Computed values

Crystal	Space group	Case	measured	Theory	Result
ZrIrCoAl	F-43m	-	-	rev-vdW-DF2	volume per atom 15 Å^3/atom
Cu2AlBSe4	I-4	-	-	GW (G₀W₀@r²SCAN)	calculated Eg (direct) 2.288 eV
defect stannite ZnIn2Se4	I-42m	-	ZnIn2Se4 (I-4): volume = 26.60 Å³/atom (diffraction)	LDA	volume per atom 26 Å^3/atom
ordered Cd0.4Zn0.6S0.6Se0.4	R3m	-	-	Stillinger-Weber (force field)	lowest zone-centre optic mode frequency (negative when imaginary) 44.32 1/cm
InAl2As3	Imm2	at 2 GPa	-	PBEsol	lowest zone-centre optic mode frequency (negative when imaginary) 62.23 1/cm; direction-averaged lattice contribution to the thermal conductivity at room temperature 19.43 W/mK; mean κ_lat of the monoisotopic crystal at room temperature 19.46 W/mK
Ta3Ga	Pm-3n	-	-	MACE-MPA-0 (machine-learned potential)	lowest zone-centre optic mode frequency (negative when imaginary) 26.58 1/cm
perovskite LaLuO3	-	+2% uniaxial strain along [100]	unstrained LaLuO3 (perovskite, Pnma): optical gap = 5.6 eV	r²SCAN+SOC	calculated Eg (direct) 4.444 eV
LaAu2GeSi	I4mm	-	-	HISS	calculated band gap 0.0 eV